Q: What does WC give for the (11-20) surface of AlB3N4 (R3m) (6.7 Å film)?
A: The calculated minimum direct band gap is 2.149 eV.

Q: What does hybrid DFT (HSE06) give for a (10-10)-oriented wurtzite lithium bromide surface (10.7 Å film)?
A: The calculated minimum direct band gap is 6.041 eV.
Experiment gives bulk LiBr (Fm-3m) a band gap of 7.6 eV.

Task: estimate the HSE12s+SOC result for Cd₂SeTe (Pmc2₁, #26).
Answer: calculated minimum direct band gap 1.277 eV

Task: estimate the hybrid DFT (HSE06) result for the (100) surface of Rb2PBr5 (I4mm) (7.7 Å film).
Answer: calculated minimum direct band gap 3.819 eV

Task: estimate the hybrid DFT (HSE06) result for a (11-20)-oriented AlGaSe₃ surface (R3c, #161) (12.9 Å film) (remark: doubtful: the cells may differ in a second way, such as a distortion that only some of them made, so their differences needn't come from the stated change).
Answer: calculated minimum direct band gap 1.867 eV

Q: What does DFT-LDA give for a (001)-oriented GeO₄Sn surface (C2/m, #12) (22.3 Å film)?
A: The calculated minimum direct band gap is 2.263 eV.

Task: estimate the hybrid DFT (HSE06) result for a (100)-oriented Cd₃Hg₂S₅ surface (Imm2, #44) (8.3 Å film).
Answer: calculated minimum direct band gap 2.163 eV

Q: What does hybrid DFT (HSE06) give for Fr2Ni3S4 (Fmmm)?
A: The calculated minimum direct band gap is 2.786 eV.

Task: estimate the HISS result for a (10-10)-oriented strontium zinc oxide surface (P3₁21, #152) (11.4 Å film).
Answer: calculated minimum direct band gap 4.215 eV
In the lab, SrZnO2 (Pnma) shows a band gap of 3.95 eV (nanostructure, optical absorption edge).

Task: estimate the HSEsol result for CdZnO2 (Pna21).
Answer: calculated minimum direct band gap 1.507 eV

Q: What does DFT (PBEsol) give for a (010)-oriented Pb₃S₄Sn surface (P2₁/m, #11) (10.3 Å film)?
A: The calculated minimum direct band gap is 0.642 eV.

Q: What does hybrid DFT (HSE06) give for a (11-20)-oriented F₆FrNb surface (R-3, #148) (8.1 Å film)?
A: The calculated minimum direct band gap is 7.664 eV.

Task: estimate the HSE12s result for a (100)-oriented Ag₂S₃Si surface (Cmc2₁, #36) (5.7 Å film).
Answer: calculated minimum direct band gap 3.416 eV

Task: estimate the HSE12s result for a (010)-oriented CuSbSe₃Sn surface (P2₁/m, #11) (8.0 Å film).
Answer: calculated minimum direct band gap 1.084 eV

Task: estimate the vdW-DF-cx result for a (010)-oriented film of O₅Sr₂Zn₃ (about 8 Å thick (on the ordered crystal's own axes), with Mg for the outermost Zn).
Answer: calculated minimum direct band gap 2.155 eV

Q: What does DFT (r2SCAN) give for CuK₂NbSe₄ (Fddd, #70)?
A: The calculated minimum direct band gap is 2.050 eV.

Q: What does DFT (PBEsol) give for a (010)-oriented Al₂GaPSb₂ surface (Cm, #8) (10.5 Å film)?
A: The calculated minimum direct band gap is 0.918 eV.

Q: What does hybrid DFT (HSE06) give for a (100)-oriented CuGaO₄Sn₂ surface (C2/m, #12) (11.3 Å film)?
A: The calculated minimum direct band gap is 2.407 eV.

Task: estimate the HISS+SOC result for a (010)-oriented Cd₂MgSTe₂ surface (Cm, #8) (8.8 Å film).
Answer: calculated minimum direct band gap 2.940 eV

Task: estimate the hybrid DFT (HSE06) result for a (111)-oriented CeCs₂I₆ surface (Fm-3m, #225) (6.8 Å film).
Answer: calculated minimum direct band gap 2.040 eV

Q: What does HISS give for RbLiZnO2 (C2/m)?
A: The calculated minimum direct band gap is 4.662 eV.

Q: What does HISS give for a (100)-oriented As₄Ga₅Sb surface (I-4m2, #119) (4.1 Å film)?
A: The calculated minimum direct band gap is 1.909 eV.

Q: What does hybrid DFT (HSE06) give for aluminum oxide (P6₃/mmc, #194)?
A: The calculated minimum direct band gap is 6.254 eV.
In the lab, Al2O3 (sapphire, R-3c) shows a band gap of 9.0 eV.

Q: What does HISS give for AsCuTe₃ (Cmc2₁, #36)?
A: The calculated minimum direct band gap is 0.596 eV.